According to MACE-MPA-0 (machine-learned potential), monoclinic Ag3 Cu5 O4 [C2, No. 5] has an enthalpy of formation of -0.39 eV atom⁻¹.

At the r2SCAN meta-GGA level, TiW2NbCo8 [P3m1] (remark: doubtful: it includes the strain energy of another functional's geometry) shows an enthalpy of formation of 0.01 eV atom⁻¹.

At the DFT (PBEsol) level, 4H(b)-TaSe2 (remark: doubtful: it includes the strain energy of another functional's geometry) shows an enthalpy of formation of -0.83 eV atom⁻¹.

At the rVV10 level, orthorhombic Al1 B2 Ga1 P4 [Pmm2, No. 25] shows an enthalpy of formation of 0.10 eV atom⁻¹.

According to DFT (PBEsol), rhombohedral Ru1 Si4 Ti1 [R-3m, No. 166] has an enthalpy of formation of -0.38 eV atom⁻¹.

At the DFT (PBEsol) level, Sn2SSeTe2 [C2/m] (remark: doubtful: it includes the strain energy of another functional's geometry) shows an enthalpy of formation of -0.21 eV atom⁻¹.

At the MACE-MPA-0 (machine-learned potential) level, orthorhombic Hf1 Se4 Sn1 [Cmmm, No. 65] shows an enthalpy of formation of -0.67 eV atom⁻¹.

At the DFT (PBEsol) level, tetragonal N8 Si5 Zr1 [I-4, No. 82] shows an enthalpy of formation of -1.12 eV atom⁻¹.

At the DFT (PBE) level, rhombohedral Cu1 Ti1 [R-3m, No. 166] (remark: doubtful: it includes the strain energy of another functional's geometry) shows an enthalpy of formation of 0.12 eV atom⁻¹. In experiments on Cu1 Ti1 (P4/nmm), the formation enthalpy is -22.2 kJ/mol (powder, calorimetry).

At the DFT-LDA level, orthorhombic Mo3 Re1 S8 [Imm2, No. 44] shows an enthalpy of formation of -1.11 eV atom⁻¹.

At the DFT (PBEsol) level, tetragonal Ca1 Cu2 O4 Sr1 [P4/mmm, No. 123] (remark: doubtful: it includes the strain energy of another functional's geometry) shows an enthalpy of formation of -1.82 eV atom⁻¹.

According to DFT-LDA, tetragonal In2 O3 [P-4m2, No. 115] (remark: doubtful: it includes the strain energy of another functional's geometry) has an enthalpy of formation of -1.58 eV atom⁻¹. Experiment gives In2 O3 (Ia-3) a formation enthalpy of -934.5 kJ/mol.